Within PBEsol, PbSi4C4Sn (space group Cm) is found to have an electronic density of states near the Fermi level (within about 0.2 eV) of 0.153 states/eV per atom.

Pt2Si (space group P63/mmc) was studied in PBEsol, where its electronic density of states near the Fermi level (within about 0.2 eV) equals 0.418 states/eV per atom.

SnTe$_2$ (space group P6$_3$mc, hexagonal) (+3% [0001] uniaxial strain, lateral dimensions fixed) was studied in LDA, where its electronic density of states near the Fermi level (within about 0.2 eV) equals 0.534 states/eV per atom.

Within LDA+U, TiF3 (space group Pm-3m) is found to have an electronic density of states near the Fermi level (within about 0.2 eV) of 0.585 states/eV per atom, an average band velocity magnitude at E$_F$ of 2.572 10⁵ m/s, a spin polarisation of the electronic states near the Fermi level of 81.76 % and a largest local spin magnetic moment μ$_{spin}$ of 0.807 Bohr magnetons.

Within rSCAN, AgF$_6$Zr (space group Fm-3m, cubic) is found to have an electronic density of states near the Fermi level (within about 0.2 eV) of 0.736 states/eV per atom.

Ge3SiC6 (space group R3m) was studied in r2SCAN+rVV10, where its electronic density of states near the Fermi level (within about 0.2 eV) equals 0.129 states/eV per atom.

Within PBEsol, CFeN$_2$ (space group P6$_3$/mmc, hexagonal) (remark: not the ground state) is found to have an electronic density of states near the Fermi level (within about 0.2 eV) of 0.566 states/eV per atom, a spin polarisation of the electronic states near the Fermi level of -45.58 % and a largest local spin magnetic moment μ$_{spin}$ of 3.312 Bohr magnetons.

Within r2SCAN, CaSr$_4$Zn (space group P4/mmm, tetragonal) (under biaxial strain of -3.6% in the (001) plane) is found to have an electronic density of states near the Fermi level (within about 0.2 eV) of 1.132 states/eV per atom, an E(ε) − E(0) of 11.03 meV atom⁻¹ and an average in-plane stress (tensile positive) of -1.178 GPa.

Within AM05, L12 Pt$_3$Sn (space group Pm-3m, cubic) (+2% [111] uniaxial strain, lateral dimensions fixed) is found to have an electronic density of states near the Fermi level (within about 0.2 eV) of 0.311 states/eV per atom, an average band velocity magnitude at E$_F$ of 3.004 10⁵ m/s, an E(ε) − E(0) of 6.144 meV atom⁻¹ and a uniaxial stress (tension positive) of 6.240 GPa.

Within HSE06, C$_2$HfNb$_3$P$_2$ (space group P3m1, trigonal) is found to have an electronic density of states near the Fermi level (within about 0.2 eV) of 0.212 states/eV per atom.

Sn2Te2Se (space group Cmc21) (on the lattice of Ge2Te2Se) was studied in vdW-DF2, where its electronic density of states near the Fermi level (within about 0.2 eV) equals 0.380 states/eV per atom.

Al$_5$Cu$_3$NiPt (space group P4mm, tetragonal) was studied in vdW-DF-C09, where its electronic density of states near the Fermi level (within about 0.2 eV) equals 0.224 states/eV per atom.

Au$_2$Pb$_2$ScY (space group P3m1, trigonal) was studied in r2SCAN (remark: doubtful: the average over energy may be far from the value at the Fermi level itself, and can even change the other way), where its electronic density of states near the Fermi level (within about 0.2 eV) equals 0.240 states/eV per atom.

Within PBEsol, Zr4WC4 (space group I4/m) is found to have an electronic density of states near the Fermi level (within about 0.2 eV) of 0.404 states/eV per atom, a Hill-averaged shear modulus G$_H$ of 147.2 GPa, an aggregate Young's modulus Y (VRH) of 360.5 GPa, a C$_{11}$ of 460.7 GPa, a C$_{12}$ of 109.1 GPa and a C$_{13}$ of 97.97 GPa.

HfNi4Au (space group F-43m) was studied in TM, where its electronic density of states near the Fermi level (within about 0.2 eV) equals 0.624 states/eV per atom.

Within OFR2, Ga$_2$Ni$_2$Sr (space group P4/nmm, tetragonal) is found to have an electronic density of states near the Fermi level (within about 0.2 eV) of 0.702 states/eV per atom.

Within MS-PBEl, Ca$_2$MoO$_6$Sc (space group C2/m, monoclinic) is found to have an electronic density of states near the Fermi level (within about 0.2 eV) of 0.182 states/eV per atom.

Within PBEsol, tetragonal SiU$_3$ (ε$_{biax}$ = +2.4% in the (100) plane, all other strains zero) is found to have an electronic density of states near the Fermi level (within about 0.2 eV) of 2.300 states/eV per atom, an E(ε) − E(0) of 24.63 meV atom⁻¹ and an average in-plane stress (tensile positive) of 8.244 GPa.

Hf4Ru5Li (space group P4/mmm) (on the lattice of Hf4Ru5Zn) was studied in LDA (remark: doubtful: the average over energy may be far from the value at the Fermi level itself, and can even change the other way), where its electronic density of states near the Fermi level (within about 0.2 eV) equals 0.693 states/eV per atom.

Within rSCAN, Fe$_4$SiTi$_3$ (space group Im-3m, cubic) (pressure: 5 GPa) is found to have an electronic density of states near the Fermi level (within about 0.2 eV) of 0.111 states/eV per atom.

AsSb$_2$Se$_4$ (space group R-3m, rhombohedral) (in the AsSb$_2$Te$_4$ lattice) was studied in r2SCAN+rVV10 (remark: doubtful: a control may not isolate what it is meant to, or may not be quite as described), where its electronic density of states near the Fermi level (within about 0.2 eV) equals 0.318 states/eV per atom.

Ru7IrNi2 (space group P3m1) was studied in PBEsol, where its electronic density of states near the Fermi level (within about 0.2 eV) equals 0.949 states/eV per atom.

Within AM05, V$_4$W$_3$ (space group I4/mmm, tetragonal) is found to have an electronic density of states near the Fermi level (within about 0.2 eV) of 1.039 states/eV per atom.

Within r2SCAN, Ag$_2$BaPbSi (space group I4mm, tetragonal) is found to have an electronic density of states near the Fermi level (within about 0.2 eV) of 0.371 states/eV per atom.

Ti2InN (space group P63/mmc) (-0.8% uniaxial strain along [1-100]) was studied in r2SCAN, where its electronic density of states near the Fermi level (within about 0.2 eV) equals 0.513 states/eV per atom, its E(ε) − E(0) equals 0.663 meV atom⁻¹ and its uniaxial stress (tension positive) equals -1.867 GPa.

Within r2SCAN, MnP-type SV (ε_[100] = +1.6%, uniaxial) is found to have an electronic density of states near the Fermi level (within about 0.2 eV) of 0.893 states/eV per atom.

Within PBEsol, Y4BiSb3 (space group Cmmm) (at 1 GPa) is found to have an electronic density of states near the Fermi level (within about 0.2 eV) of 0.150 states/eV per atom.

Within PBEsol, MnPdGa2 (space group P4/mmm) (remark: not the ground state) is found to have an electronic density of states near the Fermi level (within about 0.2 eV) of 0.442 states/eV per atom, an average band velocity magnitude at E$_F$ of 4.244 10⁵ m/s, a spin polarisation of the electronic states near the Fermi level of -36.85 %, a Hill-averaged shear modulus G$_H$ of 60.43 GPa, an aggregate Young's modulus Y (VRH) of 160.6 GPa and a C$_{11}$ of 272.6 GPa.

Nb$_7$Ta$_2$ (space group C2/m, monoclinic) was studied in PBEsol, where its electronic density of states near the Fermi level (within about 0.2 eV) equals 1.419 states/eV per atom, its Hill-averaged shear modulus G$_H$ equals 39.51 GPa, its aggregate Young's modulus Y (VRH) equals 110.7 GPa, its polycrystalline Poisson's ratio ν (Hill average) equals 0.402, its speed of sound (longitudinal, polycrystalline) equals 4.750 km/s and its polycrystalline transverse sound velocity equals 1.927 km/s.

Within BLYP, Fe$_3$GaN (space group Cmcm, orthorhombic) is found to have an electronic density of states near the Fermi level (within about 0.2 eV) of 0.893 states/eV per atom, a spin polarisation of the electronic states near the Fermi level of -47.26 % and a largest local spin magnetic moment μ$_{spin}$ of 1.968 Bohr magnetons.

HgPb$_3$Te$_4$ (space group P4/mmm, tetragonal) was studied in HSE06 (remark: doubtful: the average over energy may be far from the value at the Fermi level itself, and can even change the other way), where its electronic density of states near the Fermi level (within about 0.2 eV) equals 0.251 states/eV per atom.

Within r2SCAN, Co$_2$KSe$_2$ (space group I4/mmm, tetragonal) (remark: doubtful: it relaxed to a cell whose proportions differ from the given one's by over 8%) is found to have an electronic density of states near the Fermi level (within about 0.2 eV) of 0.511 states/eV per atom, a spin polarisation of the electronic states near the Fermi level of -65.08 %, a largest local spin magnetic moment μ$_{spin}$ of 2.224 Bohr magnetons and an orbital magnetic moment of the most magnetic element of 0.094 Bohr magnetons. When it is measured, the ordered moment is 0.72 μB (single crystal, for Co, SQUID-VSM magnetisation).